| Formula | Symmetry | Case | Method | Remark | Result | lab value |
|---|---|---|---|---|---|---|
| LaNaOTe | P4/nmm | - | HSE06 hybrid DFT | - | enthalpy of formation -2.3 eV atom⁻¹ | - |
| Ti₂TaW₅ | C2/m | +4.5% biaxial strain in the (001) plane, other dimensions held | DFT (PBEsol) | without LO-TO splitting | highest-frequency Γ mode without LO–TO splitting 262 cm⁻¹ | - |
| Li₂PbGeS₃Se | Cm | +2% biaxial strain in the (010) plane | DFT (PBEsol) | - | theoretical VBM–CBM gap 1.8 eV | - |
| Cs3Au2Cl | Immm | - | vdW-DF3-opt1 | - | enthalpy of formation -0.9 eV atom⁻¹ | - |
| HfPbGe₂O₈ | Cmm2 | - | DFT (PBEsol) | - | CBM effective mass 0.22 m0 | - |
| PtO2 | R-3m | - | HSE06+D3 | - | mass density 10.49 g/cm3; average distance from each atom to its closest neighbor 2.014 Å; a-axis lattice constant 3.097 Å; avg. NN distance at the Pt site (6 neighbors) 2.014 Å | PtO2 (phase not stated): density = 10200 kg/m³, or 10.2 g/cm³ (298 K) |
| Zr₆SeS₃ | Amm2 | - | r2SCAN+D3(BJ) | - | average bond length from S to its 5 closest atoms 2.641 Å | - |
| C2BiO3 | C2/m | - | HSE06+D3 | - | theoretical VBM–CBM gap 3.6 eV | - |
| GaAl₂P₂As | P3m1 | +0.75% biaxial strain in the (0001) plane | r2SCAN meta-GGA | - | a-axis lattice constant 3.943 Å; c 9.548 Å; mass density 3.365 g/cm3; average distance from each atom to its closest neighbor 2.384 Å; shortest As–X distance (X in the first shell) 2.429 Å; longest As–X distance (X = first-shell neighbor) 2.452 Å | - |
| macedonite (lead titanate) | - | +3% biaxial strain in the (110) plane | SCAN+rVV10 | - | theoretical Eg^dir 2.737 eV | - |
| yttrium dialuminide | P6/mmm | +1% biaxial strain in the (0001) plane | DFT (PBEsol) | - | cell volume per atom 21 Å^3/atom | - |
| magnesium oxide | P4₂/mnm | - | DFT (PBEsol) | - | bulk modulus K 114 GPa | MgO (cubic, Fm-3m): bulk modulus = 160 GPa |
| barium carbide | C2/m | on the lattice of CaC2 | PET-MAD-S 1.6+D3(BJ) (machine-learned potential) | doubtful: a control may not isolate what it is meant to, or may not be quite as described; without LO-TO splitting | highest-frequency Γ mode without LO–TO splitting 1966 cm⁻¹ | unstrained BaC2 (I4/mmm): highest zone-centre phonon = 1831 cm⁻¹ (powder, Raman) |
| W2AlC | P63/mmc | -0.75% biaxial strain in the (10-10) plane | HSE06 hybrid DFT | - | DOS within ~0.2 eV of EF 0.395 states/eV per atom; energy difference ΔE with respect to the unstrained lattice 1.956 meV atom⁻¹; average in-plane stress (tensile positive) -3.394 GPa | - |
| ScAu₄In | Cmmm | - | DFT (PBEsol) | - | electrical resistivity at 300 K 14 micro-ohm cm | - |
| InGa₃As₄ | Pmm2 | - | HSE06 hybrid DFT | - | frequency of the lowest Γ-point optical mode (negative values denote imaginary frequencies) 60.26 cm⁻¹ | - |
| Ag2CuSbS4 | I-42m | - | PET-OMat-S (machine-learned potential) | - | cell volume per atom 23 Å^3/atom | - |
| Sn₃InN | Pm3̄m | - | r2SCAN meta-GGA | - | frequency of the lowest Γ-point optical mode (negative values denote imaginary frequencies) -218.3 cm⁻¹ | - |
| LuRu2Ga2B | P4/mmm | - | r2SCAN meta-GGA | - | ρλ along the c-axis 25.14 10⁻¹⁶ Ω m² | - |
| NaBiSe₂ | R3̄m | on the lattice of NaErSe2 | r2SCAN meta-GGA | without LO-TO splitting | highest-frequency Γ mode without LO–TO splitting 184 cm⁻¹ | - |
| K₂MgSiS₄ | I4̄2m | - | r2SCAN meta-GGA | - | cell volume per atom 23 Å^3/atom | - |
| aluminum diboride | P6/mmm | - | r2SCAN meta-GGA | - | ρλ along the c-axis 6.816 10⁻¹⁶ Ω m² | - |
| SrCaLa₂Cu | P4/mmm | - | HSE06 hybrid DFT | - | cell volume per atom 40 Å^3/atom | - |
| delta-Al₃Ni₂ | - | -1% uniaxial strain along [11-20] | r2SCAN meta-GGA | - | cell volume per atom 13 Å^3/atom | - |